Simulation summary

rutile-type PdF2 (P42/mnm) (started as Pnnm) was studied in RPA@r2SCAN, where its formation energy equals -1.05 eV/atom. As measured, it has a formation enthalpy of -1.71 eV per atom (at 298 K, by solution calorimetry).
Within LDA, triclinic SiO$_2$ (P1) (+1% uniaxial strain along [100]) is found to have a theoretical smallest direct gap of 5.682 eV. When unstrained SiO2 (P42/mnm) is measured, the optical gap is 8.75 eV (single crystal, 290 K, optical absorption threshold).
TaMoN2 (Pmm2) was studied in PET-MAD-S 1.6 (machine-learned potential), where its shear modulus (Hill average) equals 139.1 GPa, its Young's modulus (Hill average) equals 350.9 GPa, its Poisson's ratio (Hill average) equals 0.261, its longitudinal speed of sound in a polycrystal equals 5.956 km/s, its transverse speed of sound in a polycrystal equals 3.387 km/s and its elastic Debye temperature equals 512.9 K.
orthorhombic Ti$_2$Au$_3$ (Cmcm) was studied in BEEF-vdW, where its magnetic moment equals 0.34 μB/atom.
Within BEEF-vdW, monoclinic MoPt$_3$Te$_8$ (C2/m) (remark: doubtful: it includes the strain energy of another functional's geometry) is found to have a formation energy of -0.21 eV/atom.
Within MACE-MPA-0 (machine-learned potential), tetragonal UMo$_4$Al$_8$ (I4/mmm) is found to have an elastic constant C44 of 48.50 GPa, a Poisson's ratio (Hill average) of 0.281, a longitudinal speed of sound in a polycrystal of 5.661 km/s, a transverse speed of sound in a polycrystal of 3.127 km/s and an elastic Debye temperature of 403.3 K.
Within BEEF-vdW, Cs2LaRuO6 (Fm-3m) is found to have a lowest optical phonon at the zone centre (negative if imaginary) of 92.89 cm⁻¹.
Within r2SCAN, Rh5Fe (P4/mmm) (remark: not the ground state) is found to have a magnetic moment of 0.55 μB/atom.
Within LDA, tetragonal Sc$_6$AlSn (P4/mmm) (+3% shear strain between [001] and [100]) is found to have a density of states within about 0.2 eV of the Fermi level of 1.694 states/eV per atom.
orthorhombic Nb$_6$MoPd (Cmmm) was studied in vdW-DF3-opt2, where its density of states within about 0.4 eV of the Fermi level equals 0.857 states/eV per atom.
tetragonal Ti$_2$Ni$_2$In (P4/mbm) was studied in MACE-MPA-0 (machine-learned potential), where its shear modulus (Hill average) equals 46.78 GPa, its Young's modulus (Hill average) equals 124.2 GPa, its elastic constant C11 equals 170.2 GPa, its elastic constant C12 equals 86.22 GPa, its elastic constant C13 equals 95.99 GPa and its elastic constant C33 equals 182.3 GPa.
Within r2SCAN+D3(BJ), Hf2VSSe5 (P3m1) is found to have a density of states within about 0.2 eV of the Fermi level of 0.255 states/eV per atom, a spin polarisation near the Fermi level of 69.32 % and a largest spin moment on one atom of 1.471 μB.
Within HSE06, cubic antiperovskite Ca$_3$GeO (Pm$\bar{3}$m) is found to have a theoretical band gap of 0.55 eV. In the lab, Ca3GeO (Imma) shows a band gap of 0.8 eV (powder, diffuse reflectance).
trigonal Ti$_6$In$_2$N (P$\bar{3}$m1) was studied in vdW-DF-C09, where its theoretical band gap equals 0.00 eV.
Within LAK, tetragonal AgAlSiTe$_4$ (I$\bar{4}$) (+2.4% uniaxial strain along [001], other dimensions held) is found to have a theoretical smallest direct gap of 2.000 eV.
Within PBEsol, scheelite HfGeO$_4$ (+4.5% shear strain between [110] and [001]) is found to have an energy relative to the unstrained cell of 5.055 meV/atom and a shear stress of 3.419 GPa.
alpha-TiAu was studied in r2SCAN-L, where its density of states within about 0.2 eV of the Fermi level equals 0.522 states/eV per atom and its mean Fermi velocity equals 3.991 10⁵ m/s.
Within rMS-RPBEl, MgIr2Ga2 (P4/mbm) is found to have a formation energy of -0.48 eV/atom.
tetragonal MoMn$_2$Al$_5$ (I4/mmm) (-3% uniaxial strain along [100]) was studied in PBEsol, where its volume equals 13.7 Å³/atom.
Within HSE06, BAl5N5Sb (P3m1) is found to have a density of states within about 0.4 eV of the Fermi level of 0.085 states/eV per atom.
cubic CrMo$_3$ (Fm$\bar{3}$m) (at 5 GPa) was studied in optB88-vdW, where its bulk modulus equals 275 GPa.
Within PET-OMat-S (machine-learned potential), orthorhombic Ru$_3$Co$_2$Rh$_3$ (Pmm2) is found to have a volume of 13.2 Å³/atom.
rhombohedral Ti$_4$Mo$_3$ (R$\bar{3}$m) was studied in SevenNet-0 (machine-learned potential), where its lowest optical phonon at the zone centre (negative if imaginary) equals 72.96 cm⁻¹.
Within PBEsol, cubic ZrRuOsAl (F$\bar{4}$3m) is found to have a lowest optical phonon at the zone centre (negative if imaginary) of 156.4 cm⁻¹.
Within r2SCAN, orthorhombic SrMgSn$_2$Se$_4$ (Cmmm) (-1.5% biaxial strain in the (100) plane) is found to have a reflectance at 589 nm of 48.15 %, a refractive index at 589 nm of 3.809, an extinction coefficient at 589 nm of 2.501, a refractive index at 193 nm of 1.585 and an extinction coefficient at 193 nm of 1.884.
monoclinic Mg$_2$Ge$_3$ZnS$_6$ (P2/m) (at 6 GPa) was studied in r2SCAN, where its lattice constant a equals 6.302 Å, its lattice constant b equals 3.645 Å, its lattice constant c equals 8.929 Å, its density equals 4.244 g/cm³, its mean distance to the nearest neighbour equals 2.564 Å and its shortest distance from S to its first shell of neighbours equals 2.556 Å.
Within r2SCAN, Cr2TaWN4 (P3m1) is found to have a density of states within about 0.4 eV of the Fermi level of 0.497 states/eV per atom.
Within AM05, cubic Ag$_9$NTe$_3$ (Pm$\bar{3}$m) (remark: doubtful: it includes the strain energy of another functional's geometry) is found to have a formation energy of 0.31 eV/atom.
Within r2SCAN, Ir4CuZnGa2 (P4/mmm) is found to have a density of 15.92 g/cm³, a mean distance to the nearest neighbour of 2.596 Å, a lattice constant a of 4.247 Å, a lattice constant c of 5.998 Å and a mean distance from the Ir site to its 8 nearest neighbours of 2.600 Å.
Within HSE12, tetragonal CaAgPb$_2$ (P4/nmm) is found to have an elastic constant C44 of 7.26 GPa, a Poisson's ratio (Hill average) of 0.384, a longitudinal speed of sound in a polycrystal of 2.557 km/s, a transverse speed of sound in a polycrystal of 1.109 km/s and an elastic Debye temperature of 124.5 K.
Within PBEsol, hexagonal YCo (P6$_3$/mmc) is found to have a density of states within about 0.2 eV of the Fermi level of 0.590 states/eV per atom, a mean Fermi velocity of 4.525 10⁵ m/s, a spin polarisation near the Fermi level of 2.85 % and a largest spin moment on one atom of 0.723 μB.
trigonal Ir$_2$Rh$_3$Ag (P3m1) was studied in PBEsol+SOC, where its density of states within about 0.2 eV of the Fermi level equals 1.216 states/eV per atom.